Formula  Space group  System  experimental value  Theory  Remark  Result
MoS₂  -  atomically thin sheet, uniaxial ε = +2% along the shortest lattice translation  -  PBE+SOC  -  E_vac − E_VBM 5.89 eV
Lu₂Ge₂O₅  P3̄m1, trigonal  under 2 GPa pressure  -  PBE  -  dilatation ΔV/V -7.153 %
ferroelectric LiTaO₃  R3c, rhombohedral  -  optical gap = 4.64 eV (single crystal, optical absorption)  GW (G0W0@PBE)  -  computed E_gap 5.40 eV
LaS₂  P4/nmm, tetragonal  -  -  LDA+U  -  mean density of states in a window of roughly ±0.2 eV centred on EF 0.170 states/eV per atom
Au₃Cu  Pm3̄m, cubic  -  Au3Cu (phase not stated): formation enthalpy = -16.1 kJ/mol, or -0.0417 eV/atom (298 K)  optB88-vdW  -  formation energy -0.03 eV/atom
Zr₅TiN₆  P3̄m1, trigonal  -  -  SevenNet-l3i5 (machine-learned potential)  -  atomic volume 11.8 Å3/atom
ordered Cd₀.₂₅Hg₀.₇₅Br₂  P4̄2m, tetragonal  -  -  PBE0@PBE  -  computed E_gap 3.34 eV
SnTiSe₄  -  atomically thin sheet  -  LDA  -  WF 5.83 eV
ordered Sn₀.₂Si₀.₈C  I4̄m2, tetragonal  +1.5% (001) biaxial strain  -  GFN1-xTB (tight binding)  -  computed E_gap 1.90 eV
Co₃NiPt₄  Im3̄m, cubic  -  -  PBE  -  total magnetic moment per atom 1.03 μB per atom
Na₂Te  Fm3̄m, cubic  -  -  SevenNet-l3i5 (machine-learned potential)  -  E − E(P63/mmc) -67.98 meV atom⁻¹
CoFe  Cmmm, orthorhombic  +2.25% strain along [001], no Poisson relaxation  unstrained Fe0.5Co0.5 (B2, Pm-3m): ordered moment = 3 μB (for Fe, ordered alloy, approximate value, polarised neutron diffraction)  rSCAN  -  mean density of states in a window of roughly ±0.2 eV centred on EF 0.506 states/eV per atom; average electron speed at the Fermi level 5.547 10⁵ m/s; spin polarisation of the electronic states near the Fermi level -48.51 %; largest local magnetic moment (spin contribution) 2.797 Bohr magnetons
HfPdS₄  P2/m, monoclinic  -  -  LDA  -  atomic volume 18.7 Å3/atom
Hf3Ti2Ga3  P63/mcm  -1.6% biaxial strain in the (0001) plane  -  PET-OMat-S (machine-learned potential)  -  E_strain 9.190 meV atom⁻¹; average in-plane normal stress (+ tensile, − compressive) -5.190 GPa
Sr₃CoFe₂O₆  P4/mmm, tetragonal  -  -  SevenNet-l3i5 (machine-learned potential)  -  VRH shear modulus G 46.64 GPa; VRH Young's modulus 120.1 GPa; second-order elastic constant C11 174.8 GPa; second-order elastic constant C12 112.2 GPa; second-order elastic constant C13 40.57 GPa; second-order elastic constant C33 140.7 GPa
CdZn₃S₂Se₂  R3m, rhombohedral  +1.2% (112̄0) biaxial strain  -  MACE-MPA-0 (machine-learned potential)  -  E_strain 2.216 meV atom⁻¹; average in-plane normal stress (+ tensile, − compressive) 1.252 GPa
ordered Hf₀.₅Ti₀.₅Si₂  Amm2, orthorhombic  [100] axis strained uniaxially by -1%  -  PBEsol  -  mean density of states in a window of roughly ±0.2 eV centred on EF 0.233 states/eV per atom; E_strain 1.254 meV atom⁻¹; σ_uniaxial (tensile > 0) -2.583 GPa
MoRuSe₂Te₂  P2/m, monoclinic  -  -  MACE-MPA-0 (machine-learned potential)  -  formation energy -0.24 eV/atom
Rb₂PdTe₂  Immm, orthorhombic  +1.5% (001) biaxial strain  -  revTPSS  -  computed lowest direct band-gap energy E_dir 1.415 eV
Mo₃CrN₄  P6̄m2, hexagonal  P3m1-ordered, unlike-pair fraction 6%  -  PBEsol  -  atomic volume 9.3 Å3/atom
W₂MnO₆  P1, triclinic  -  -  PBE+U  -  a 4.778 Å; b lattice parameter 8.928 Å; unit-cell edge length c 9.026 Å
TaMo  Cmmm, orthorhombic  -  -  r²SCAN  -  atomic volume 16.7 Å3/atom
InAl₂Sb₃  Imm2, orthorhombic  -  -  PBE  -  compression modulus 45 GPa
TiO₂  Pnma, orthorhombic  -  TiO2 (anatase, I41/amd): electron mass = 1 m_e (approximate)  LDA  -  electron effective mass 2.43 m_e
In₄PAs₂Sb  R3m, rhombohedral  -  -  SevenNet-l3i5 (machine-learned potential)  -  lowest q = 0 optical phonon frequency ν_opt (minus sign if imaginary) 29.93 cm-1
LaLuO3  P3m1  -  -  PBEsol  -  a 3.746 Å; unit-cell edge length c 17.61 Å; ρ 8.421 g/cm3; nearest-neighbor distance averaged over all atoms 2.300 Å; shortest Lu–neighbor distance in the first coordination shell 2.157 Å; distance from Lu to its farthest first-shell neighbor 2.231 Å
SiO2  I41/amd  -0.8% uniaxial strain along [100]  unstrained SiO2 (P3221): volume = 12.55 Å³/atom (diffraction)  PBE  -  atomic volume 8.8 Å3/atom
CuInCl4  P2/m  -  -  PBE+D3(BJ)  doubtful  a 5.793 Å
Li₂AuSn  F4̄3m, cubic  -  volume = 16.68 Å³/atom (diffraction)  PBE+D3(BJ)  -  atomic volume 16.5 Å3/atom
NiAs-type BaO  P6₃/mmc, hexagonal  +0.5% (0001) biaxial strain  -  rigid-ion Morse (force field)  -  E_strain 0.340 meV atom⁻¹; average in-plane normal stress (+ tensile, − compressive) 0.516 GPa
Mn2PI  Cm  -  -  LDA  -  mean density of states in a window of roughly ±0.4 eV centred on EF 0.880 states/eV per atom; largest local magnetic moment (spin contribution) 2.581 Bohr magnetons
AgInSe₂  P3m1, trigonal  -  -  RPBE  -  density of states at the Fermi level 0.245 states/eV per atom